formula; space group; system; method; remark; volume [Å³/atom]; expt.
NiAs-type scandium monotelluride; -; +1% equibiaxial strain in (0001); PBE; -; 26; -
Ti2ZrMoC4; C2/m, no. 12; -1.5% equibiaxial strain in (001); PET-MAD-S 1.6 (machine-learned potential); -; 11; -
HgAl2Te4; I-4, no. 82; 2 GPa; PBEsol; -; 30; -
cubic barium zirconate; -; 4 GPa; r2SCAN; -; 15; BaZrO3 (Pm-3m) at ambient pressure: volume = 14.73 Å³/atom (diffraction)
Mn4N; P-43m; -; PBEsol; doubtful; 10; Mn4N (Pm-3m): volume = 11.57 Å³/atom (diffraction)
Ti3Co3SiGe2; P-62m, no. 189; P-62m-ordered, unlike-pair fraction 67%; PBE; -; 13; -
Y2Sc3N5; Immm, no. 71; -; r2SCAN; -; 13; -
tetragonal hafnia; -; +1% equibiaxial strain in (001); PET-OMat-S (machine-learned potential); -; 11; unstrained HfO2 (P21/c): volume = 11.53 Å³/atom (diffraction)